{"compound": "Zr4Hf4SiGe3", "space_group": "I4mm", "system": "on the lattice of Zr4Ti4SiGe3", "method": "PET-MAD-S 1.6 (machine-learned potential)", "remark": "without LO-TO splitting", "top zone-centre optical mode [cm-1]": 346}
{"compound": "TaNO", "space_group": "#12", "method": "SevenNet-0+D3(BJ) (machine-learned potential)", "E_form [eV atom⁻¹]": -2.0}
{"compound": "Mg4Cd2SOTe4", "space_group": "#5", "method": "HSE", "calculated E_g^dir [eV]": 1.802}
{"compound": "Ag2PbSiTe4", "space_group": "I-42m", "method": "r²SCAN", "average volume per atom [A^3/atom]": 34}
{"compound": "B2 CoTi", "space_group": "#221", "system": "under biaxial strain of +1% in the (110) plane", "method": "r²SCAN", "min. optical phonon freq. at Γ (imag. as negative) [cm-1]": 233.2}
{"compound": "alpha-beryllium oxide", "system": "under biaxial strain of -2% in the (10-10) plane", "method": "LDA", "static k value": 7, "measured": "unstrained BeO (P63mc): static permittivity 6.6 (at 10 GHz)"}
{"compound": "intermetallic Cd5Cu", "space_group": "#123", "method": "HSE", "remark": "doubtful: it relaxed to a cell whose proportions differ from the given one's by over 8%", "E_form [eV atom⁻¹]": 0.0}
{"compound": "BeZn3Se4 (beryllium zinc selenide)", "space_group": "#121", "method": "r²SCAN", "remark": "without LO-TO splitting", "top zone-centre optical mode [cm-1]": 467}
{"compound": "Nb2Ti2CN2", "space_group": "Imm2", "system": "on the lattice of Nb2Mo2CN2", "method": "GGA-PBEsol", "electrical resistivity at 300 K [micro-ohm cm]": 39}
{"compound": "Ga2AlIn2P4As", "space_group": "#8", "method": "GGA-PBEsol", "bulk modulus B [GPa]": 74}
{"compound": "stannite CZTSe", "system": "(110)-plane biaxial strain: +2%, cell clamped out of plane", "method": "r²SCAN", "mean nearest-neighbour distance [Å]": 2.470, "shortest Zn–neighbor distance in the first coordination shell [Å]": 2.500, "longest Zn bond length in the first coordination shell [Å]": 2.515}
{"compound": "BiCa2IO6", "space_group": "#146", "method": "r²SCAN", "min. optical phonon freq. at Γ (imag. as negative) [cm-1]": 104.2}
{"compound": "Zn2BeSSe2", "space_group": "#44", "method": "PET-MAD-S 1.6 (machine-learned potential)", "average volume per atom [A^3/atom]": 20}
{"compound": "intermetallic Hf2RuNi", "space_group": "#123", "system": "in the Hf2RuRh lattice", "method": "HSE", "calculated band gap [eV]": 0.0}
{"compound": "Sr2CaPt3Si6 (strontium calcium platinum silicide)", "space_group": "#12", "method": "LDA", "calculated band gap [eV]": 0.0}
{"compound": "Zn2LiNaCs2Se4", "space_group": "#21", "method": "GW (G0W0 from PBEsol)", "calculated band gap [eV]": 2.9}
{"compound": "TiSnPtSe6 (titanium tin platinum selenide)", "space_group": "#156", "system": "(0001)-plane biaxial strain: +3.6%, cell clamped out of plane", "method": "HSE06+D3(BJ)", "strain energy E_s [meV atom⁻¹]": 30.68, "⟨σ_∥⟩ (tension positive) [GPa]": 5.854}
{"compound": "ordered NbSe0.5S1.5", "space_group": "#164", "method": "GFN1-xTB (tight binding)", "calculated band gap [eV]": 0.0}
{"compound": "TiMoC (titanium molybdenum carbide)", "space_group": "#31", "method": "HSE", "calculated band gap [eV]": 0.0}
{"compound": "MgCdZnSe3 (magnesium cadmium zinc selenide)", "space_group": "#44", "method": "r²SCAN", "remark": "without LO-TO splitting", "top zone-centre optical mode [cm-1]": 310}
{"compound": "AsSCl", "space_group": "#11", "method": "rVV10", "E_form [eV atom⁻¹]": -0.5}
{"compound": "half-Heusler MgNaP", "space_group": "#216", "method": "GGA-PBEsol", "calculated E_g^dir [eV]": 1.526}
{"compound": "Sc3AlC", "space_group": "P63/mmc", "method": "HSE", "D(E) averaged from about 0.2 eV below to about 0.2 eV above E_F [states/eV per atom]": 0.131}
{"compound": "boron sulfide", "space_group": "#36", "system": "-0.5% [100] uniaxial strain", "method": "r²SCAN", "unit-cell parameter a [Å]": 9.535, "length of lattice vector b [Å]": 5.676, "c-axis lattice parameter [Å]": 5.290, "theoretical density [g/cc]": 2.733, "mean nearest-neighbour distance [Å]": 1.896, "shortest B–neighbor distance in the first coordination shell [Å]": 1.866, "measured": "unstrained B2S3 (phase not stated): density 1.93 g/cm³"}
{"compound": "LaLuV2O8 (lanthanum lutetium vanadium oxide)", "space_group": "#119", "method": "HSE", "calculated band gap [eV]": 4.5}
{"compound": "MgScCu3Ag", "space_group": "R3m", "method": "HSE", "bulk modulus B [GPa]": 92}
{"compound": "D022 TaAl3", "space_group": "I4/mmm", "system": "-1% biaxial strain in the (001) plane", "method": "r²SCAN", "remark": "without LO-TO splitting", "top zone-centre optical mode [cm-1]": 383}
{"compound": "calcium peroxide", "space_group": "#71", "system": "under biaxial strain of -0.75% in the (100) plane", "method": "r²SCAN", "remark": "without LO-TO splitting", "top zone-centre optical mode [cm-1]": 901}
{"compound": "Ti2Se3 (titanium selenide)", "space_group": "#167", "method": "LDA", "min. optical phonon freq. at Γ (imag. as negative) [cm-1]": 90.92}
{"compound": "HfPt2Se6 (hafnium platinum selenide)", "space_group": "#164", "system": "under 8 GPa", "method": "rVV10", "remark": "without LO-TO splitting", "top zone-centre optical mode [cm-1]": 236}
{"compound": "potassium tantalate", "space_group": "#148", "method": "optB88-vdW", "average volume per atom [A^3/atom]": 15, "measured": "KTaO3 (Pm-3m): volume 12.69 Å³/atom (298 K, diffraction)"}
{"compound": "AlInCu2Te2Se2", "space_group": "#1", "method": "HISS", "calculated E_g^dir [eV]": 1.975, "harmonic average of the effective mass of holes over crystal directions [m0]": 0.336}